At the PBE level, Ag2ZnSnTe4 in I-42m (-1.5% uniaxial strain along [001]) shows a calculated electronic band gap of 0.0 eV.
At the LDA level, Ag₂HgSiTe₄ in I4̄2m shows a calculated electronic band gap of 0.0 eV.
According to GW (G0W0@PBE), AlH3 in R-3c (-2.4% biaxial strain in the (0001) plane) has a calculated electronic band gap of 4.4 eV. As measured, unstrained AlH3 (R-3c) has an optical gap of 3.72 eV (powder, UV-vis diffuse reflectance absorption edge).
According to LAK, Zr₃P₂S₃ in P6̄2m (-1.5% uniaxial strain along [0001]) has a calculated electronic band gap of 0.0 eV.
At the r2SCAN level, AlCdInO₄ in R3m shows a calculated electronic band gap of 1.6 eV.
According to HSE06, SrCdRuO₄ in I4mm has a calculated electronic band gap of 0.0 eV.
At the HSE06 level, Cu3VSe2S2 in Cmm2 shows a calculated electronic band gap of 1.9 eV.
At the HSEsol level, a 2D sheet of SbBiSeTe₂ shows a calculated electronic band gap of 1.1 eV.
According to PBE+D3(BJ), zinc diselenide in P3̄m1 has a calculated electronic band gap of 0.0 eV.
According to PBEsol, InGaN2 in P3m1 has a calculated electronic band gap of 0.3 eV. As measured, In0.5Ga0.5N (alloy, wurtzite, P63mc) has a band gap of 1.75 eV (film, 295 K, optical absorption).
At the LDA level, ordered RuGe₀.₅Si₀.₅ in P2₁ (on the lattice of Ni2GeSi) (remark: doubtful: the gap is so narrow that the bands may be crossed or inverted) shows a calculated electronic band gap of 0.0 eV. As measured, unstrained RuGe0.5Si0.5 (alloy, P213) has a band gap of 0.2 eV (electrical transport).
At the LAK level, RbCuPb₂Cl₆ in P4/mmm shows a calculated electronic band gap of 1.4 eV.
According to HSE06, AuBiBr₄ in Cmmm has a calculated electronic band gap of 1.4 eV.
According to PBEsol, a sheet of BiSb3Se4Te2 (-1.6% biaxial strain in its plane) has a calculated electronic band gap of 0.9 eV.
According to PBE, Mg₁₀GaAs in Amm2 has a calculated electronic band gap of 0.0 eV.
At the HSEsol level, a 2D sheet of Hf₂TiSnS₈ (+1.5% uniaxial strain in its plane, at right angles to a shortest lattice vector, other dimensions held) (remark: doubtful: the step to a band edge, which was taken from another method's bands, may not hold here) shows a calculated electronic band gap of 1.4 eV.
At the PBEsol level, Nb₄MnS₈ in P6₃/mmc (remark: not the ground state) shows a calculated electronic band gap of 0.0 eV.
According to GW (G0W0@PBEsol), ScBiAl₂O₆ in R3 (+1.6% uniaxial strain along [0001]) (remark: doubtful: the step to a band edge, which was taken from another method's bands, may not hold here) has a calculated electronic band gap of 4.5 eV.
According to PBE, potassium metaniobate in P4mm has a calculated electronic band gap of 1.6 eV.
According to HSE06@PBE, ZrSi2O6 in C2 (-2% uniaxial strain along [100]) has a calculated electronic band gap of 6.9 eV.
At the rev-vdW-DF2 level, SnGe7S2Se6 in Pm shows a calculated electronic band gap of 0.6 eV.
According to rSCAN, CaF2 in Fm-3m (+1.5% uniaxial strain along [110]) has a calculated electronic band gap of 7.9 eV. In experiments on unstrained CaF2 (Fm-3m), the band gap is 12.0 eV (approximate value).
At the GW (G0W0@PBE) level, Ga₂AlP₃ in P3m1 (+2% uniaxial strain along [0001], other dimensions held) shows a calculated electronic band gap of 2.2 eV.
At the HSE06@PBE level, yttrium orthoniobate in Cmmm shows a calculated electronic band gap of 4.2 eV. Measurements on YNbO4 (C2/c) find an optical gap of 4.4 eV (luminescence excitation spectrum).